Calculated properties

| Compound | Symmetry | Case | Functional | Remark | Result | experiment |
|---|---|---|---|---|---|---|
| K3Ag5F16 | P422 | - | r2SCAN meta-GGA | - | net magnetization 0.00 μB per atom | - |
| YCoGe | Pnma | - | r2SCAN meta-GGA | - | shear modulus G 66 GPa; tensile modulus 161 GPa | - |
| Ca2OSe | P4/nmm | - | r2SCAN meta-GGA | - | D_calc 3.38 g/cm3; atomisation energy per atom 5.02 eV per atom | - |
| (111)-oriented K5Ag6TbCu2F32 surface | P2 | - | r2SCAN meta-GGA | - | surface energy γ 0.29 J/m² | - |
| (110)-oriented Zr3O surface | Imma | - | r2SCAN meta-GGA | - | work function 3.62 eV | - |
| Cu3Pd(P2O7)2 | P1 | - | r2SCAN+rVV10 | the magnetic order is undecided | net magnetization 0.05 μB per atom | - |
| CrPoI | P21/m | - | r2SCAN with spin-orbit coupling, self-consistent | - | MAE per unit volume K in r2SCAN with self-consistent spin-orbit coupling 5.55 MJ/m³; self-consistent r2SCAN magnetic anisotropy energy per magnetic atom 3.194 meV | - |
| MgSc2S4 | Pbam | - | r2SCAN meta-GGA | - | net magnetization 0.00 μB per atom | - |
| MgZrFe4 | F-43m | - | DFT (PBEsol) | - | maximum local moment m_max 1.56 μB; μ_0M_s 0.81 T; absolute spin polarisation at the Fermi level 27 %; FM stabilisation energy against the most favourable competing order 67 meV per magnetic atom | - |
| Mn3B4 | Immm | - | r2SCAN meta-GGA | - | maximum local moment m_max 2.45 μB; μ_0M_s 1.44 T; absolute spin polarisation at the Fermi level 14 %; FM stabilisation energy against the most favourable competing order 34 meV per magnetic atom | ordered moment = 2.92 μB (orthorhombic, for Mn, 4.2 K, Mn I site) |
| YCu5O4 | P2/c | - | r2SCAN meta-GGA | - | D_calc 5.82 g/cm3; decomposition energy ΔE_d (compound minus competing phases) 48 meV/atom; atomisation energy per atom 4.80 eV per atom | - |
| NiGe6 | P-3m1 | - | r2SCAN meta-GGA | - | cell volume per atom 20.4 Å^3/atom | - |
| wurtzite BP | P6_3mc | - | HSE06 hybrid DFT | - | computed bandgap energy 1.70 eV | BP (F-43m): band gap = 2.0 eV (298 K) |
| LuNiO2 | C2/m | double counting: following, bands: pbesol, kelvin: 600 | PBEsol+DMFT at 600 K | - | fraction of states at the poorer edge of the gap from a single magnetic species in dynamical mean-field theory 78 % | - |
| CuAl2Sn2P5 | P-4 | - | r2SCAN+rVV10 | - | cell volume per atom 21.5 Å^3/atom | - |
| Ba2SnO3 | P2_1/c | - | r2SCAN meta-GGA | - | formation energy -2.46 eV per atom | - |
| FeI3 | Fd-3m | - | r2SCAN+U+rVV10 | - | formation energy -0.10 eV per atom | - |
| YCoSbO6 | P-1 | - | r2SCAN+U+rVV10 | - | cell volume per atom 11.0 Å^3/atom | - |
| (10-10)-oriented Ti2Mn2GaC3 surface | P6_3/mmc | - | r2SCAN meta-GGA | - | work function 4.22 eV | - |
| ZrPtGe | Pnma | - | r2SCAN+D4 | with spin-orbit coupling | decomposition energy ΔE_d (compound minus competing phases) 52 meV/atom | - |
| (100)-oriented Ta5Re2Os8Al5 surface | I4/mmm | - | r2SCAN meta-GGA | - | work function 4.80 eV | - |
| NiFeHfO5 | Pbam | - | r2SCAN+U | - | cell volume per atom 9.9 Å^3/atom | - |
| Y3N | P3m1 | - | r2SCAN meta-GGA | - | D_calc 4.92 g/cm3; decomposition energy ΔE_d (compound minus competing phases) 20 meV/atom; atomisation energy per atom 5.25 eV per atom; density of states at the Fermi level 0.47 per eV per atom | - |
| Sr3HfO5 | Pnma | - | r2SCAN meta-GGA | - | net magnetization 0.00 μB per atom | - |
| NbVMn4 | F-43m | - | r2SCAN meta-GGA | - | maximum local moment m_max 2.63 μB; μ_0M_s 0.00 T; absolute spin polarisation at the Fermi level 0.00 % | - |
| TeSe2 | P-3m1 | orbitals: Se Te | r2SCAN+D4 | - | computed difference between the minimum direct gap and the fundamental band gap of the freestanding monolayer 0.55 eV; monolayer ionization potential 5.73 eV; work function difference ΔΦ between the two faces of a free-standing layer 0.00 eV; computed bulk-to-monolayer band-gap widening 0.47 eV; net magnetic moment per unit area of a freestanding monolayer 0 μB per nm² | - |
| Co2MnSiO6 | P-1 | - | r2SCAN+U | - | D_calc 4.84 g/cm3; decomposition energy ΔE_d (compound minus competing phases) 68 meV/atom | - |
| Nb2FeCo | Fm-3m | - | r2SCAN meta-GGA | - | formation energy -0.02 eV per atom | - |
| NaLi2Ti3H3F18 | P1 | - | r2SCAN meta-GGA | - | formation energy -3.09 eV per atom | - |
| Ti5Co8Rh2In5 | I4/mmm | - | r2SCAN meta-GGA | - | formation energy -0.37 eV per atom | - |
| dwornikite (NiSO4·H2O) | - | - | r2SCAN+rVV10 | - | cell volume per atom 9.3 Å^3/atom | volume = 9.49 Å³/atom (113 K, diffraction) |
| HfN | P6_3/mmc | spin-paired calculation | r2SCAN meta-GGA | - | cell volume per atom 11.8 Å^3/atom | HfN (Fm-3m): volume = 11.53 Å³/atom (diffraction) |